DFT results

Formula; Symmetry; Case; experiment; Functional; Result
LaMgZn2Al2; P-3m1; -; -; MACE-MPA-0 (machine-learned potential); cell volume per atom 21 Å³ per atom
In2Ga2S3Te; P3m1; -; -; r2SCAN+D3(BJ); hole effective mass mh* harmonically averaged over directions 0.286 m₀
TeO3; R-3c, no. 167; -1% (0001) biaxial strain; -; r²SCAN; "wavenumber of the lowest-lying optical phonon at the Brillouin zone centre (negative if imaginary) 228.1 cm⁻¹; average κL at 300 K 63.69 W/(m K); κL (⊥ c, 300 K) 53.67 W/(m K); κL along the c axis at 300 K 83.71 W/(m K); κl,avg (300 K, no isotope scattering) 66.24 W/(m K)"
Cd2HgS2Te; I-4m2, no. 119; -; -; LDA; "GH 15.64 GPa; VRH-averaged elastic modulus E 42.96 GPa; C11 86.73 GPa; C12 36.41 GPa; C13 49.92 GPa; C33 65.51 GPa"
TiPS; P4/nmm; -; -; PBEsol+DMFT; calculated band gap 0.0 eV
GeO2; Pbca, no. 61; -; GeO2 (phase not stated): density 4.25 g/cm³; r²SCAN; "volumetric mass density 5.995 g/cm³; mean nearest-neighbour (NN) spacing 1.869 Å; lattice parameter a 4.982 Å; lattice parameter b 8.787 Å; c-axis lattice parameter 5.296 Å; mean bond length between the Ge site and its 6 nearest neighbours 1.888 Å"
LaYTl2S4; P2/m, no. 10; -; -; MACE-MPA-0 (machine-learned potential); cell volume per atom 28 Å³ per atom
AuI; C2/m; -; AuI (P42/ncm): volume 32.48 Å³/atom (diffraction); rVV10; cell volume per atom 35 Å³ per atom